According to LDA, SnGeSe4 (space group P-42c) has a computed Eg^dir of 0.188 eV. At the r2SCAN level, rhombohedral InCsCl3 (space group R-3) shows a computed Eg^dir of 2.457 eV. Experiment gives InCsCl3 (charge-ordered distorted double perovskite, I4/m) an optical gap of 2.9 eV (300 K, optical absorbance in diamond anvil cell). According to r2SCAN+D3(BJ), monoclinic C8H6Se2 (space group P21/c) (at the lattice parameters of C8H6S2) has a computed Eg^dir of 2.496 eV. According to PBE0-1/3, tetragonal CdCaO2 (space group P4/nmm) has a computed Eg^dir of 4.548 eV. In the lab, Cd0.5Ca0.5O (alloy, Fm-3m) shows an optical gap of 2.83 eV. According to r2SCAN+D3(BJ), monoclinic BiAs7S12 (space group Pm) (-1.6% biaxial strain parallel to (010)) has a computed Eg^dir of 1.146 eV. At the PBEsol level, Li2RaGeSe4 (space group I-42m) (-2.4% uniaxial strain along [100]) shows a computed Eg^dir of 1.303 eV. At the PBEsol level, rhombohedral AlIn3GaN5 (space group R3m) (-2.25% [11-20] uniaxial strain) shows a computed Eg^dir of 0.156 eV. At the SCAN level, a sheet of BiOBr (on the lattice of BiOCl) shows a computed Eg^dir of 3.427 eV. At the r2SCAN level, orthorhombic zinc metavanadate (space group Amm2) shows a computed Eg^dir of 1.950 eV. Experimentally, ZnV2O6 (C2/m) has a smallest direct gap of 2.6 eV (powder, diffuse reflectance). According to WC, IrN2 (space group P21/c) has a computed Eg^dir of 0.931 eV. At the HSE06+D3(BJ) level, monoclinic antimony(V) chloride (space group P21/c) (under an applied pressure of 3 GPa) shows a computed Eg^dir of 2.942 eV and a hole conductivity effective mass (directional harmonic mean) of 2.066 m₀. According to r2SCAN+D3(BJ), triclinic C9H8BrNO (space group P-1) (under an applied pressure of 2 GPa) has a computed Eg^dir of 3.078 eV. At the HSE06 level, CdMgO2 (space group Cmc21) shows a computed Eg^dir of 1.976 eV. At the HSE06 level, chalcopyrite cadmium germanium diarsenide (space group I-42d) (under an applied pressure of 0.5 GPa) shows a computed Eg^dir of 0.525 eV. Experiment gives CdGeAs2 (I-42d) at ambient pressure a band gap of 0.53 eV. At the B3PW91 level, rhombohedral InTlZn3Se6 (space group R3) shows a computed Eg^dir of 1.714 eV. At the HSE06 level, hexagonal BiBaLi (space group P63/mmc) shows a computed Eg^dir of 1.167 eV. According to HSE06+D3(BJ), triclinic C22H12Se4 (space group P-1) (at the lattice parameters of C22H12S4) has a computed Eg^dir of 2.280 eV and a hole conductivity effective mass (directional harmonic mean) of 1.782 m₀. At the r2SCAN level, trigonal BeCd7S6Se2 (space group P3m1) shows a computed Eg^dir of 1.146 eV. According to PBEsol, tetragonal zinc telluride (space group P42/mnm) has a computed Eg^dir of 1.393 eV. Experiment gives ZnTe (F-43m) a band gap of 2.26 eV (298 K). At the HSE06 level, orthorhombic Au2Cs4AsP (space group Amm2) (-2.4% [100] uniaxial strain, lateral dimensions fixed) shows a computed Eg^dir of 1.478 eV and a hole conductivity effective mass (directional harmonic mean) of 0.936 m₀. According to HSE06, Sc6AsN5 (space group P31m) has a computed Eg^dir of 2.750 eV. At the LMBJ level, monoclinic TaSrH7 (space group P21/m) (under an applied pressure of 12 GPa) shows a computed Eg^dir of 2.588 eV. At the PBEsol level, rhombohedral Al4Au3AgO8 (space group R-3m) shows a computed Eg^dir of 0.825 eV. At the HSE06 level, orthorhombic AuBa2N (space group Cmcm) (-2% biaxial strain parallel to (001)) shows a computed Eg^dir of 0.199 eV. At the DD-RSH-CAM level, tetragonal MoLiNaO4 (space group I-4) shows a computed Eg^dir of 9.084 eV. According to HSE06, BaZnGeS4 (space group P21/m) has a computed Eg^dir of 3.066 eV and a median energy of optical excitations of 7.450 eV. According to HISS, rhombohedral ScTlF6 (space group R-3) has a computed Eg^dir of 7.845 eV. According to DD-PBE0, N (space group P42/mnm) (at 1 GPa) has a computed Eg^dir of 13.78 eV. Experimentally, N2 (Pa-3) has an optical gap of 8.5 eV (film, 6 K, VUV absorption). At the HSE06 level, tetragonal Sr3AsClBr2 (space group P4/mmm) (ε_biax = +1% in the (001) plane, all other strains zero) shows a computed Eg^dir of 2.360 eV, a hole conductivity effective mass (directional harmonic mean) of 0.416 m₀, a strain energy of 1.562 meV/atom and an average of the two in-plane principal stresses (tension taken as positive) of 0.825 GPa. According to revPBE0, wurtz-kesterite CZSiS (-1.5% [100] uniaxial strain, lateral dimensions fixed) has a computed Eg^dir of 3.955 eV. Experimentally, unstrained Cu2ZnSiS4 (wurtz-stannite, Pmn21) has a smallest direct gap of 3.39 eV (single crystal, E perpendicular to c, extrapolated to 0 K, piezoreflectance). At the PBEsol level, hexagonal TiSiC2 (space group P63mc) shows a computed Eg^dir of 1.005 eV. At the LDA level, orthorhombic Ga4InP2As3 (space group Imm2) shows a computed Eg^dir of 0.464 eV.